First-principles data

## tetragonal ScOBr (No. 129)
r2SCAN results
ΔH_f: -3.0 eV/atom

## rhombohedral Li₄CuCl₅ (No. 160)
HSE06 results
calculated E_g^dir: 3.77 eV

## HfSnO4 (P2/c)
HSE06 results
calculated bandgap: 5.3 eV

## C3N4 (I-42m)
r2SCAN results
volumetric mass density: 3.70 g/cc
energy relative to competing phases: 577 meV atom⁻¹
cohesion energy: 5.43 eV/atom
lab value: C3N4 (cubic (c-C3N4), primitive): density 2.62 g/cm³ (X-ray density, recovered to ambient, X-ray diffraction)

## cubic Cu₂In (No. 227)
r2SCAN results
volume: 15 A^3/atom

## trigonal SrAcPt₂Sb₂ (No. 164)
r2SCAN results
volume: 27 A^3/atom

## orthorhombic GaSbO₄ (No. 65)
r²SCAN+rVV10 with independent particles and HSE06's gap, where absorption reaches 1 per μm results
remark: 0.74 eV above the gap
E(α = 1 μm⁻¹): 3.86 eV

## AcGaGeO5 (Pbam)
r2SCAN results
magnetic moment per atom: 0.0 μB/atom

## NaLiBe2F6 (P43212)
HSE06 results
calculated E_g^dir: 9.61 eV

## rhombohedral Tl₂NiMnO₆ (No. 146)
r²SCAN+U results
conduction-band density of states effective mass: 0.21 m_e
minimum CB to CB+1 separation ΔE_min around the CBM: 1.42 eV
electron effective mass in the lightest direction: 0.25 m_e
heaviest principal electron mass: 0.36 m_e
splitting between the lowest and next conduction bands at the conduction band minimum: 2.11 eV
hole density-of-states effective mass: 3.93 m_e

## δ-TaON
r²SCAN+rVV10 results
magnetic moment per atom: 0.0 μB/atom

## calcite-type InBO₃
r2SCAN results
volume: 10 A^3/atom
lab value: volume 10.36 Å³/atom (296 K, diffraction)

## PtInGa (F-43m)
r²SCAN+rVV10, from the optical spectrum results
Drude plasma energy ħω_p: 8.14 eV

## BaMg2Pb2 (P4/nmm)
r2SCAN results
spectral bandwidth of optical hyperbolicity: 0.83 eV
CIELAB chroma: 8
L*: 77
a* (redness/greenness): -4
CIE b*: -6
smallest eigenvalue of the plasma frequency tensor: 0.73 eV

## tetragonal RbTlSe (No. 129)
r²SCAN+rVV10 results
volumetric mass density: 5.89 g/cc
energy relative to competing phases: 61 meV atom⁻¹
cohesion energy: 2.79 eV/atom

## rhombohedral LiLaTi₂O₆ (No. 146)
PBEsol results
volumetric mass density: 5.00 g/cc